NaBaN in P-62m by DFT (r2SCAN) -> volume per atom 19.1 Å3/atom
UIr2Si2 in I4/mmm by DFT (r2SCAN) -> volume per atom 16.5 Å3/atom [measured: UIr2Si2 (P4/nmm): volume 16.25 Å³/atom (diffraction)]
Li3LuY2As4 in R-3m by DFT (r2SCAN) -> volume per atom 19.9 Å3/atom
K2Ba2OTe2 in I4/mmm by DFT (r2SCAN) -> volume per atom 34.1 Å3/atom
ThAsTe in P4/nmm by DFT (PBE) -> volume per atom 27.6 Å3/atom
chromium orthovanadate in Cc by DFT (PBE) -> volume per atom 10.1 Å3/atom [measured: CrVO4 (Cmcm): volume 11.38 Å³/atom (diffraction)]
Pt2Te3 in P21/m by r2SCAN+D4 -> volume per atom 23.6 Å3/atom [measured: Pt2Te3 (R-3m): volume 23.54 Å³/atom (diffraction)]
LiBaAs in P-6m2 by r2SCAN+rVV10 -> volume per atom 26.8 Å3/atom
Rb2Co2O5 in R-3m by r2SCAN+U -> volume per atom 22.2 Å3/atom
YbAuIn4 in Cmcm by DFT (r2SCAN) -> volume per atom 24.2 Å3/atom
CsLi(NH2)2 in P6222 by DFT (r2SCAN) -> volume per atom 12.0 Å3/atom
Gd2O2(SeO4) in I-42m by DFT (r2SCAN) -> volume per atom 14.0 Å3/atom
K5Ag2Se2Cl3 in R-3m by rev-vdW-DF2 -> volume per atom 29.1 Å3/atom
TaSCl in P31m by r2SCAN+rVV10 -> volume per atom 20.4 Å3/atom
LiFeCrF6 in Cmmm by r2SCAN+U -> volume per atom 11.2 Å3/atom
Nb3Sb7 in Im-3m by DFT (r2SCAN) -> volume per atom 24.1 Å3/atom